(110)-oriented TlHgKTe surface in F-43m, cubic, film thickness 11.3 Å by DFT-PBEsol (remark: doubtful: the cells may differ in a second way, such as a distortion that only some of them made, so their differences needn't come from the stated change) -> VBM depth below vacuum 3.86 eV
FeAs4 in C2/m, monoclinic by PBEsol+DMFT -> largest screened d-shell local moment in the paramagnetic phase 0.056 Bohr magnetons, maximum instantaneous local moment of a d shell 1.515 Bohr magnetons
CoI3 in R-3, rhombohedral, ultrathin sheet, 3 ML by TM (remark: doubtful) -> average electron effective mass 6.42 m_e
CaMg3Cu3 in P63/m, (0001) surface, 10.6 Å film by DFT-PBEsol -> E_surf 0.92 J m⁻²
Cs2CdF4 in I4/mmm by DFT-PBEsol (remark: doubtful) -> orientationally averaged effective hole mass (harmonic average) 1.050 m_e
TiLaSb2 in P4/nmm, tetragonal, neutral Ti-on-La antisite, supercell size: 32 atoms, reference: pure elements by DFT-r2SCAN -> defect formation enthalpy ΔHf 3.44 eV
SnCdO2 in Pm, monoclinic, neutral O monovacancy (site 6 of 6), periodic cell with 24 atoms by r2SCAN0 -> calculated largest eigenvalue gap in the neighborhood of the Fermi level 1.596 eV, calculated HOMO-LUMO energy gap ΔEHL 1.596 eV
Pd2Pt3Mg2 in C2/m, monoclinic, Fe dopant on a Pt site (next to 3 Mg, 5 Pd and 4 Pt), 1 in every 12 substituted by DFT-PBEsol -> average DOS within approximately ±0.4 eV of the Fermi level 0.599 states/eV per atom, electron spin polarization in an energy window around EF -11.33 %, M_tot per cell 3.877 Bohr magnetons, maximum spin magnetic moment on a single atom 3.134 Bohr magnetons
Zr2ZnSi in Amm2, neutral Zr vacancy (next to 3 Si and 4 Zn), 28-atom cell by DFT-HSE06 -> average DOS within approximately ±0.4 eV of the Fermi level 0.501 states/eV per atom
ordered AgBr0.75I0.25 in I-42m, tetragonal, neutral Br-on-I antisite, supercell size: 32 atoms, reference: pure elements by DFT-r2SCAN -> defect formation enthalpy ΔHf -0.17 eV
PtPd7W2Mo2 in Pmm2, orthorhombic by mBEEF -> calculated Eg 0.00 eV
Ta3MnRu2, (110) film, about 9 Å thick by DFT-PBEsol (remark: doubtful) -> average DOS within approximately ±0.2 eV of the Fermi level 0.854 states/eV per atom
AlCu2Ni3 in P-3, trigonal, neutral Al monovacancy, supercell size: 36 atoms, reference: pure elements by DFT-PBEsol -> defect formation enthalpy ΔHf 3.73 eV
(010)-oriented Al3Ga3Sb2PAs3 surface in Cm, monoclinic, film thickness 6.1 Å by HLE16 -> conduction band minimum below the vacuum level 5.22 eV
AgRh3Ca2O8 in R3m, rhombohedral, neutral O monovacancy (next to 1 Ca, 3 O and 3 Rh), supercell size: 56 atoms, reference: pure elements by DFT-HSE06 (remark: doubtful: it includes the strain energy of another functional's geometry) -> defect formation enthalpy ΔHf 3.48 eV
Si7C4Ge3 in P1, N substituting for C (site 1 of 4), 1 in 8 by DFT-PBEsol -> average DOS within approximately ±0.4 eV of the Fermi level 0.170 states/eV per atom
SrZnGa2Sn in Imm2, (100) surface, 8.9 Å film by DFT-HSE06 (remark: doubtful: it includes the strain energy of another functional's geometry) -> E_surf 0.59 J m⁻²
(11-20)-oriented Mo2VC2 surface in R-3m, rhombohedral, film thickness 5.9 Å by r2SCAN+SOC (remark: doubtful: it includes the strain energy of another functional's geometry) -> E_surf 3.05 J m⁻²
ZnMgGe3O8 in Cm, monoclinic, neutral interstitial Mg, periodic cell with 26 atoms by PBE0 -> calculated largest eigenvalue gap in the neighborhood of the Fermi level 4.139 eV, calculated HOMO-LUMO energy gap ΔEHL 4.139 eV
Y3LaSi4 in Cm, monoclinic by PET-OMat-S (machine-learned potential) -> cell volume per atom 22.7 Å3/atom
Au4Cu5Zn in C2/m, (010) surface, 7.7 Å film by BLYP (remark: doubtful: it includes the strain energy of another functional's geometry) -> E_surf 0.86 J m⁻²
PtCo2, slab model of the (001) surface, ~11 Å thick, outermost Co replaced by Fe by DFT-PBEsol -> electron work function 5.08 eV
beta-tellurium(VI) oxide, Sn dopant on a Te site, 1 in every 8 substituted by SCAN -> calculated largest eigenvalue gap in the neighborhood of the Fermi level 1.684 eV, calculated HOMO-LUMO energy gap ΔEHL 0.000 eV; vs experiment: undoped TeO3 (VF3-type rhombohedral (phase I, beta-TeO3), R-3c): band gap = 3.25 eV (powder)
(100)-oriented SnAu3Pd4 surface in I4/mmm, tetragonal, film thickness 10.4 Å by DFT-HSE06 -> electron work function 4.80 eV